Calculated properties

TaCo3CuAs4 (P2_1/m, no. 11) | r2SCAN+rVV10 | formation energy from the elements -0.3 eV atom⁻¹
Ti2VO5 (C2/c, no. 15) | r2SCAN+U | formation energy from the elements -3.0 eV atom⁻¹
HfFeZn2 (P3m1, no. 156) | r2SCAN | formation energy from the elements -0.2 eV atom⁻¹
NbCuSiSb (Cmcm, no. 63) | r2SCAN+rVV10 | formation energy from the elements -0.3 eV atom⁻¹
Ni6Ir (R-3) | r2SCAN | formation energy from the elements 0.0 eV atom⁻¹
Li2CoP4O12 (Pbcn, no. 60) | HSE06 | formation energy from the elements -2.3 eV atom⁻¹
La2Ga3Ge (P-6m2, no. 187) | r2SCAN | formation energy from the elements -0.8 eV atom⁻¹
Y2Ga11O4 (R-3m) | r2SCAN | formation energy from the elements -1.2 eV atom⁻¹
Rh2GeS5 (P-1, no. 2) | r2SCAN+rVV10 | formation energy from the elements -0.5 eV atom⁻¹
SnMoO3 (P-1, no. 2) | r2SCAN+rVV10 | formation energy from the elements -1.8 eV atom⁻¹
AlGe (R-3m, no. 166) | r2SCAN | formation energy from the elements 0.3 eV atom⁻¹
YMn2Co (R-3m, no. 166) | r2SCAN | formation energy from the elements 0.0 eV atom⁻¹
NaHgAs (Pnma, no. 62) | r2SCAN+rVV10 | formation energy from the elements -0.3 eV atom⁻¹
NaBa2B17C (P4mm, no. 99) | r2SCAN | formation energy from the elements -0.4 eV atom⁻¹
calcium orthosilicate (Pbcm, no. 57) | r2SCAN | formation energy from the elements -3.3 eV atom⁻¹; vs measured: Ca2SiO4 (P21/c): formation enthalpy -3.417 eV/atom (powder, 298 K, high-temperature oxide melt solution calorimetry)
Ba2CrN3 (P-1, no. 2) | r2SCAN | formation energy from the elements -1.0 eV atom⁻¹